DFT results

We ran DFT-LDA on ordered Ga$_{0.5}$Al$_{0.5}$As in #25 and found that its mean atomic volume is 22.4 Å³ per atom.

We ran GGA-PBEsol on InGa2P3 in C2/m and found that its mean atomic volume is 21.8 Å³ per atom.

When Mg2Pd2Al in Immm is calculated with HSE, the mean atomic volume is 17.5 Å³ per atom.

We ran r²SCAN on Nb$_2$Pd in #69 ((100) in-plane biaxial strain of +0.5%) and found that its mean atomic volume is 16.8 Å³ per atom.

We ran HISS on Al$_3$Ga$_4$P$_7$ in #160 and found that its mean atomic volume is 20.1 Å³ per atom.

When WN in Pnma is calculated with r²SCAN, the mean atomic volume is 10.2 Å³ per atom. In experiments on WN (P-6m2), the volume is 10.23 Å³/atom (diffraction).

When ordered Mg$_{0.5}$Zn$_{0.5}$Te in #26 ((100) in-plane biaxial strain of -2.4%) is calculated with r²SCAN, the mean atomic volume is 30.4 Å³ per atom.

When CaLuS2 in P4/mmm is calculated with r²SCAN, the mean atomic volume is 20.8 Å³ per atom.

We ran optPBE-vdW on MoRhV$_6$ in #65 and found that its mean atomic volume is 13.7 Å³ per atom.

When OF2 in I41/amd is calculated with rVV10 (remark: doubtful: two programs disagree under rVV10), the mean atomic volume is 15.7 Å³ per atom.

We ran GGA-PBEsol on CoLaMnP$_2$ in #119 and found that its mean atomic volume is 15.4 Å³ per atom.

When BrGeI in #31 is calculated with r2SCAN+rVV10, the mean atomic volume is 34.0 Å³ per atom.

We ran r²SCAN on GeLa$_2$MgO$_6$ in #148 and found that its mean atomic volume is 11.7 Å³ per atom.

We ran HSEsol on CuIn$_4$IrSr$_2$ in #38 and found that its mean atomic volume is 23.4 Å³ per atom.

We ran vdW-DF3-opt2 on SnSSe in P-3m1 and found that its mean atomic volume is 24.4 Å³ per atom.

When CdLi$_2$Se$_2$SnTe$_2$ in #42 is calculated with GGA-PBEsol, the mean atomic volume is 28.5 Å³ per atom.